First-principles data

According to GGA-PBE, zircon (ZrSiO4) (at 20 GPa) has a volume of 10.3 Å³ per atom. Experiment gives ZrSiO4 (I41/amd) at ambient pressure a volume of 10.86 Å³/atom (diffraction).
At the GGA-PBEsol level, cubic boron arsenide (space group F-43m, cubic) (-0.8% biaxial strain in the (111) plane) shows a Poisson's ratio (Hill average) of 0.158, a longitudinal speed of sound in a polycrystal of 7.803 km/s, a transverse speed of sound in a polycrystal of 4.974 km/s and an elastic Debye temperature of 686.0 K. As measured, unstrained BAs (cubic, F-43m) has a Poisson's ratio of 0.22. As measured, unstrained BAs (zincblende, F-43m) has a Debye temperature of 800 K.
At the GGA-PBEsol level, hexagonal La2O2S (space group P-3m1) (+4.5% biaxial strain in the (0001) plane, other dimensions held) shows a mean distance to the nearest neighbour of 2.500 Å, a shortest distance from La to its first shell of neighbours of 2.347 Å and a longest distance from La to its first shell of neighbours of 2.503 Å.
At the r²SCAN level, RbTlO2 (space group R-3m) shows a theoretical band gap of 1.27 eV.
At the r²SCAN level, B2NAs (space group P-4m2, tetragonal) (+1.5% uniaxial strain along [110]) shows an energy relative to the unstrained cell of 2.349 meV/atom and a uniaxial stress, positive in tension of 5.452 GPa.
At the Stillinger-Weber (force field) level, zinc-blende ZnSe (space group F-43m, cubic) (+1% biaxial strain in the (110) plane) shows an energy relative to the unstrained cell of 1.502 meV/atom and a mean in-plane stress, positive in tension of 1.058 GPa.
At the r²SCAN level, TaW2 (space group P-3m1, trigonal) shows a volume of 16.5 Å³ per atom.
At the GGA-PBEsol level, Ta2Co (space group I4/mcm, tetragonal) shows a density of states within about 0.2 eV of the Fermi level of 0.824 states/eV per atom, a shear modulus (Hill average) of 84.26 GPa, a Young's modulus (Hill average) of 226.4 GPa, an elastic constant C11 of 369.9 GPa, an elastic constant C12 of 194.9 GPa and an elastic constant C13 of 160.2 GPa.
According to PET-OMat-S (machine-learned potential), ordered In0.5Al0.5As0.5P1.5 (space group P3m1, trigonal) has a formation energy of -0.13 eV per atom.
According to EAM (force field), B2 MgAu (space group Pm-3m, cubic) (remark: without LO-TO splitting) has a highest zone-center phonon of 255 cm⁻¹.
At the DFT-LDA level, MgCd2S3 (space group I-4m2) (on the lattice of MgZn2S3) shows a theoretical band gap of 1.92 eV.
At the r²SCAN level, Au5Pd (space group R32, rhombohedral) shows a resistivity times mean free path, ρλ (along c) of 11.33 10⁻¹⁶ Ω m².
According to rev-vdW-DF2, AlB2-type NbB2 (space group P6/mmm) (+1% uniaxial strain along [0001], other dimensions held) has a theoretical band gap of 0.00 eV. In the lab, unstrained NbB2 (AlB2 type, P6/mmm) shows a band gap of 0 eV (a metal, no gap).
At the GGA-PBEsol level, zinc-blende CdS (space group F-43m) shows a theoretical smallest direct gap of 1.008 eV. Measurements on it find a band gap of 2.42 eV (sphalerite, 298 K).
At the PW91 level, B1 scandium monosulfide (at 2 GPa) shows a density of states within about 0.2 eV of the Fermi level of 0.528 states/eV per atom, a mean Fermi velocity of 7.269 10⁵ m/s, a Drude plasma energy (mean over directions) of 6.615 eV and a resistivity times mean free path, ρλ (mean over directions) of 8.625 10⁻¹⁶ Ω m².
According to GGA-PBEsol, γ-titanium aluminide (at 4 GPa) has a resistivity times mean free path, ρλ (in the basal plane) of 7.800 10⁻¹⁶ Ω m² and a resistivity times mean free path, ρλ (along c) of 9.892 10⁻¹⁶ Ω m².
At the PBE+rVV10L level, InP3 (space group R-3m) shows a formation energy of -0.09 eV per atom.
At the PET-OMAD-S (machine-learned potential) level, In4As3Sb (space group P3m1) shows a bulk modulus of 49 GPa.
At the r²SCAN level, SiSn (space group R-3m) shows a density of states within about 0.2 eV of the Fermi level of 0.168 states/eV per atom and a mean Fermi velocity of 4.507 10⁵ m/s.
At the DFT-LDA level, Be (space group P63/mmc) (at 2.5 GPa) shows a density of states within about 0.2 eV of the Fermi level of 0.059 states/eV per atom, a Drude plasma energy (mean over directions) of 5.667 eV, a Drude plasma energy (in the basal plane) of 6.068 eV, a Drude plasma energy (along c) of 4.763 eV, a resistivity times mean free path, ρλ (mean over directions) of 19.28 10⁻¹⁶ Ω m² and a resistivity times mean free path, ρλ (in the basal plane) of 17.18 10⁻¹⁶ Ω m².
According to WC, ordered AgAl0.5In0.5Te2 (space group I-4, tetragonal) has a theoretical band gap of 0.54 eV.
At the DFT-LDA level, Li4HI3 (space group Pm-3m, cubic) shows a volume of 22.1 Å³ per atom.
At the GGA-PBEsol level, Ga3Ni2 (space group P-3m1, trigonal) shows a bulk modulus of 144 GPa.
At the GGA-PBE level, zinc-blende boron phosphide (at 10 GPa) (remark: without LO-TO splitting) shows a highest zone-center phonon of 845 cm⁻¹. When BP (zinc blende, F-43m) at ambient pressure is measured, the highest zone-centre phonon is 794 cm⁻¹ (300 K, Raman scattering).